IrRh (space group Pmmn), (001) surface, 10.8 Å film
functional: DFT-PBEsol
near-Fermi-level density of states (DOS, window half-width ≈ 0.2 eV): 1.262 states/eV per atom

V2CuGa intermetallic (space group P2_1/m, No. 11), (010)-oriented surface, film thickness 4.7 Å
functional: hybrid DFT (HSE06)
near-Fermi-level density of states (DOS, window half-width ≈ 0.2 eV): 0.425 states/eV per atom

tetragonal OsCoSr2O6 (100) surface, film thickness 11.0 Å
functional: DFT (r2SCAN)
remark: doubtful
net magnetic moment μ: 0.39 μ_B/atom

TiTaSb (space group I4/mmm), (001) surface, 7.1 Å film
functional: hybrid DFT (HSE06)
calculated E_gap: 0.00 eV

HfTa2Nb2C5 (hafnium tantalum niobium carbide) (space group C2/m, No. 12), (010)-oriented surface, film thickness 9.0 Å
functional: DFT (r2SCAN)
surface energy σ: 1.62 J m-2

HfGeO4 (space group I41/a)
functional: DSH
calculated largest eigenvalue gap in the neighborhood of the Fermi level: 7.432 eV
calculated HOMO-LUMO gap: 7.432 eV

Na2ZnSn2S6 (space group Fdd2), Sb substituting for Sn, 1 in 8
functional: PBEsol+D3(BJ)
remark: doubtful
total spin moment ms of the cell: 0.248 Bohr magnetons
maximum spin magnetic moment on a single atom: 0.082 Bohr magnetons

MgNa4Ge2Se6 (space group C2, No. 5)
functional: hybrid DFT (HSE06)
calculated largest eigenvalue gap in the neighborhood of the Fermi level: 2.865 eV
calculated HOMO-LUMO gap: 2.865 eV
lab value: band gap 2.53 eV (UV-vis-NIR diffuse reflectance)